Simulation summary

NaBiSe2 in R-3m, #166 was studied in G0W0 with spin-orbit coupling, where its computed VBM–CBM gap equals 1.29 eV.
Within r²SCAN, Ca(BF4)2 in P4/nnc, #126 is found to have a computed VBM–CBM gap of 9.18 eV.
Within DD-RSH-CAM with spin-orbit coupling, CuAl2PN4 in Pmn21 is found to have a computed VBM–CBM gap of 4.88 eV.
Within HSE, Lu12Zr10GeSiO42 in Cm, #8 is found to have a computed VBM–CBM gap of 5.85 eV.
Within HSE, Sm3Au3Sb4 in I-43d, #220 (remark: 4f levels left out) is found to have a computed VBM–CBM gap of 0.91 eV.
CrVSbO8 in C2221 was studied in HSE, where its computed VBM–CBM gap equals 2.37 eV.
Cu2Mg2(SO4)3 in Pbcn was studied in r²SCAN, where its computed VBM–CBM gap equals 2.47 eV.
Measurements on AuSb2 (Pa-3) find a band gap of 0 eV (a metal, no gap). AuSb2 in Pa-3, #205 was studied in r²SCAN, where its computed VBM–CBM gap equals 0.00 eV.
KInTe2 in I4/mcm, #140 was studied in r2SCAN+rVV10, where its computed VBM–CBM gap equals 1.29 eV.
Within GGA-PBEsol, Ti2CdN in P-3m1, #164 is found to have a computed VBM–CBM gap of 0.00 eV.
Within HSE, Rb13Ag2P5 in P63/mmc, #194 is found to have a computed VBM–CBM gap of 0.74 eV.
Within HSEsol, PbCu12Cd6Ge5Te24 in C2, #5 is found to have a computed VBM–CBM gap of 0.52 eV.
Experiment gives Zn2SbN3 (alloy, P63mc) a band gap of 1.55 eV (film, 4.25 K, near-band-edge photoluminescence). Within DD-r2SCANH with spin-orbit coupling, wurtzite-derived Zn2SbN3 is found to have a computed VBM–CBM gap of 1.59 eV.
Within r2SCAN+rVV10, Mo2SiSe2S4 in Cmm2, #35 is found to have a computed VBM–CBM gap of 1.68 eV.
Within HSE, VO2F·H2O in P1, #1 is found to have a computed VBM–CBM gap of 3.37 eV.
Within r²SCAN, Be5Sb2Te4 in I41/amd, #141 is found to have a computed VBM–CBM gap of 1.05 eV.